crystal, space group, case, theory, remark, result, lab value
BaMg3, Pmmm, -, PBEsol+D3(BJ), doubtful, average electron speed at the Fermi level 4.619 10⁵ m/s, -
RbCN, Pmmn, -, vdW-DF-cx, -, electron effective mass m* 1.16 m_e, -
BaIn2O4, I41/amd, -, HSE06, -, lowest q = 0 optical phonon frequency ν_opt (minus sign if imaginary) 102.9 cm^-1, -
WRu3, "Pm-3m, No. 221", -, HSE06, doubtful: it includes the strain energy of another functional's geometry, energy relative to the P63/mmc phase 56.92 meV/atom, -
Ba2PtAgN, "P4/mmm, No. 123", -, HSE06, -, density of states N(E) averaged over approximately E_F ± 0.2 eV 0.333 states/eV per atom; polycrystalline shear modulus in the Voigt-Reuss-Hill approximation 28.94 GPa; modulus of elasticity (Hill average) 74.39 GPa; elastic stiffness constant C11 85.81 GPa; elastic stiffness constant C12 23.03 GPa; elastic stiffness constant C13 30.36 GPa, -
L12 Fe3Ge, -, +0.8% isotropic strain within the (001) plane, r2SCAN, -, mean atomic volume 12 Å³ per atom, unstrained Fe3Ge (P63/mmc): volume = 12.21 Å³/atom (diffraction)
Au3VS3Se, R3m, -, r2SCAN, -, lowest q = 0 optical phonon frequency ν_opt (minus sign if imaginary) 22.62 cm^-1, -
FeAl, Pm-3m, -, HSE06, -, density of states N(E) averaged over approximately E_F ± 0.4 eV 0.324 states/eV per atom; spin polarization P close to the Fermi level -48.26 %; largest on-site spin moment 2.691 μB, ordered moment = 0 μB (for Fe)
Mg2GeO4, Fd-3m, -, HISS, -, computed bandgap 6.6 eV, "Mg2GeO4 (spinel, Fd-3m): optical gap = 5.1 eV (film, spectroscopic ellipsometry)"
HgSc4As4Se, R3m, -, r2SCAN, -, formation energy -1.0 eV per atom, -
Sc3Se2SF3, "R32, No. 155", -, PBEsol, doubtful, average high-frequency dielectric constant 9.047; direction-averaged n(0) 3.008, -
Rb3I2Cl, "Cmcm, No. 63", -, HSE06, -, mean Cl–neighbor distance (6 nearest neighbors) 3.480 Å, -